1. Fe6Al3VSi2 (Cmmm): r²SCAN calculated VBM–CBM gap 0.00 eV
2. orthorhombic Al$_3$GaN$_2$P$_2$ (Cmm2, #35): RPA@r2SCAN formation energy -0.76 eV/atom
3. tetragonal CaYRu$_2$Si$_2$ (P4mm, #99): PET-OMat-S (machine-learned potential) Hill shear modulus 48.72 GPa, VRH Young's modulus 121.8 GPa, single-crystal elastic constant C11 190.9 GPa, single-crystal elastic constant C12 61.92 GPa, single-crystal elastic constant C13 47.23 GPa, single-crystal elastic constant C33 89.94 GPa
4. Ba2SrY (Pmmm): PET-MAD-S 1.6 (machine-learned potential) average volume per atom 49.2 Å³ per atom
5. rhombohedral CsScO$_2$ (R$\bar{3}$m, #166): HSE calculated E$_g$^dir 4.064 eV
6. tetragonal WPtGe (P4/nmm, #129): LDA DOS within ~0.2 eV of E$_F$ 0.665 states/eV per atom
7. tetragonal Ba$_2$AgAsO$_6$ (I4/m, #87): r²SCAN (remark: doubtful) harmonic average of the effective mass of holes over crystal directions 2.831 m₀
8. monoclinic Ba$_2$Ga$_4$Te$_5$Se$_3$ (Pm, #6): HSE highest zone-center phonon frequency of the computed cell 264.2 1/cm, energy of mixing ΔE$_{mix}$ (reference states: BaGa$_2$Te$_4$ and BaGa$_2$Se$_4$, both in space group Cccm) 12.70 meV/atom
9. orthorhombic Co$_2$NiCu$_3$Zn$_3$Al$_3$ (Cmm2, #35): GGA-PBEsol DOS within ~0.4 eV of E$_F$ 0.440 states/eV per atom, DOS spin polarization near E$_F$ -3.73 %, highest zone-center phonon frequency of the computed cell 354.4 1/cm, largest atomic spin magnetic moment 0.464 Bohr magnetons, energy of mixing ΔE$_{mix}$ (reference states: NiCuZnAl and CoCuZnAl, both in space group P4mm) 6.465 meV/atom
10. monoclinic Tl$_2$In$_3$Br$_3$I$_2$ (C2/m, #12): GGA-PBEsol bulk modulus B$_0$ 16 GPa
11. tetragonal Co$_2$HfSi$_2$ (I4/mmm, #139), (100)-plane biaxial strain: +3%, cell clamped out of plane: HSE calculated VBM–CBM gap 0.00 eV
12. tetragonal hafnium(IV) oxide, (001)-plane biaxial strain: -3.6%: WC calculated VBM–CBM gap 4.70 eV [lab value: unstrained HfO2 (amorphous): band gap 5.7 eV (electron energy loss spectroscopy)]
13. NbPt3 (P4/mmm): HSE single-crystal elastic constant C13 187.1 GPa, single-crystal elastic constant C33 396.1 GPa, single-crystal elastic constant C44 104.7 GPa, Hill-averaged Poisson ratio 0.335, longitudinal sound velocity v$_l$ (polycrystalline) 4.580 km/s, v$_t$ (polycrystal) 2.282 km/s
14. tetragonal Nb$_2$SiSb$_3$ (P$\bar{4}$m2, #115): r²SCAN intrinsic resistivity at 300 K 52.3 uOhm cm
15. TaCo2Al (Fm-3m), -1.5% biaxial strain in the (001) plane: HSE DOS within ~0.2 eV of E$_F$ 0.142 states/eV per atom, DOS spin polarization near E$_F$ 95.33 %, largest atomic spin magnetic moment 1.355 Bohr magnetons, total energy per atom referenced to zero strain 6.697 meV/atom, mean in-plane stress σ$_∥$ (positive = tensile) -5.440 GPa [lab value: unstrained TaCo2Al (Fm-3m): ordered moment 0.75 μB (for Co)]
16. tetragonal gallium monoarsenide (GaAs) (P4/nmm, #129): rVV10 (remark: without LO-TO splitting) ω$_{max}$(Γ) 232 1/cm [lab value: GaAs (F-43m): highest zone-centre phonon 269.1 cm⁻¹ (polycrystal, 295 K, micro-Raman)]